HSE gives Ga2AgSc3 (P4/mmm, tetragonal) a formation energy from the elements of -0.5 eV/atom.
HSE predicts that IrAgS2 (R-3m, rhombohedral) has a calculated bandgap of 1.9 eV.
PET-OMAD-S (machine-learned potential) predicts that CdAs2 (cadmium diarsenide) (I4122, tetragonal) (uniaxially strained by +1.6% along [001], zero transverse strain) has a minimum optical phonon frequency ω_min at the Γ point (imaginary modes negative) of 47.90 1/cm.
GGA-PBEsol predicts that Ga4Pb3SrO10 (P1, triclinic) has a bulk modulus of 121 GPa.
GGA-PBEsol gives W2V3 (I4/mmm, tetragonal) a C33 of 364.0 GPa, a C44 of 33.34 GPa, a Poisson's ratio νH in the Hill approximation of 0.403, a polycrystalline longitudinal sound velocity of 5.027 km s⁻¹, a vt (polycrystal) of 2.025 km s⁻¹ and a Debye temperature from elastic constants of 283.7 K.
MS-B86bl gives VLiTe2 (P63/mmc, hexagonal) a hole effective mass (harmonic mean over directions) of 1.589 m_0.
HSE12s gives orthorhombic chromium monoboride a volume of 8 Å³ per atom. Experiment gives it a volume of 8.55 Å³/atom (diffraction).
GGA-PBEsol predicts that La2GaFeO6 (R-3) (remark: not the ground state) has a calculated bandgap of 0.3 eV.